Simulation summary

Formula, Space group, System, Functional, Remark, Result, expt.
Nb2O5, Pmma, -, r2SCAN, -, density 5.051 g/cm³; mean distance to the nearest neighbour 1.929 Å; lattice constant a 7.365 Å; lattice constant b 3.838 Å; lattice constant c 6.182 Å; mean distance from the Nb site to its first shell of neighbours 1.967 Å, Nb2O5 (phase not stated): density = 4.5 g/cm³
epsilon-FeSi, P213, -, PBEsol, without LO-TO splitting, top optical phonon 482 cm⁻¹, "highest zone-centre phonon = 436 cm⁻¹ (cubic B20, Raman scattering)"
Sn6Ge5Si, P3m1, -2.4% biaxial strain in the (0001) plane, LDA, -, density of states within about 0.4 eV of the Fermi level 0.204 states/eV per atom, -
delta′-Ti2N, I4_1/amd, -, GFN1-xTB (tight binding), -, volume 12.2 Å³ per atom, volume = 12.58 Å³/atom (diffraction)
Au2SrGeS2Se2, P2_12_12, P21212 order with 54% unlike pairs, PBEsol, -, energy of formation -0.65 eV per atom, -
A15 Mo3Al, Pm-3n, -1% uniaxial strain along [111], PBEsol, -, volume 14.9 Å³ per atom, -
SnRhTa4, I422, -, HSE06, -, theoretical band gap 0.00 eV, -
MoAl6O12, R-3, -, PET-OMAD-S (machine-learned potential), -, shear modulus (Hill average) 116.9 GPa; Young's modulus (Hill average) 298.4 GPa; elastic constant C11 372.9 GPa; elastic constant C12 132.2 GPa; elastic constant C13 159.9 GPa; elastic constant C33 352.8 GPa, -
ZnCu2Pb2O2S2, I4/mmm, -, PBEsol, -, elastic constant C13 68.16 GPa; elastic constant C33 96.42 GPa; elastic constant C44 35.18 GPa; Poisson's ratio (Hill average) 0.329; longitudinal speed of sound in a polycrystal 4.121 km/s; transverse speed of sound in a polycrystal 2.079 km/s, -
Sn2MoZrS8, C2/m, -, r2SCAN, -, shortest distance from Mo to its first shell of neighbours 2.423 Å; longest distance from Mo to its first shell of neighbours 2.434 Å, -
Ge2H6O2Se, Cmcm, on the lattice of Ge2H6O2S, r2SCAN+D3(BJ)-ATM, doubtful, mean electron mass 0.85 electron masses, -
TiNiAgAl, F-43m, -, RPA@r2SCAN, -, energy of formation -0.15 eV per atom, -
Zr5Sn2C3, R-3m, -, PET-OMAD-S (machine-learned potential), -, elastic constant C44 86.27 GPa; Poisson's ratio (Hill average) 0.237; longitudinal speed of sound in a polycrystal 5.798 km/s; transverse speed of sound in a polycrystal 3.403 km/s; elastic Debye temperature 439.9 K, -
Cd2Hg2STe3, Pmmm, -, HSE06, -, density of states within about 0.2 eV of the Fermi level 0.201 states/eV per atom, -
cubic perovskite NiTlF3, Pm-3m, +1% biaxial strain in the (110) plane, HSE06, -, "largest spin moment on one atom 1.802 μB; energy relative to the unstrained cell 1.195 meV/atom; mean in-plane stress, positive in tension 1.349 GPa", -
Ac2ZnO4, I4/mmm, -1% biaxial strain in the (001) plane, HSE06, -, volume 14.6 Å³ per atom, -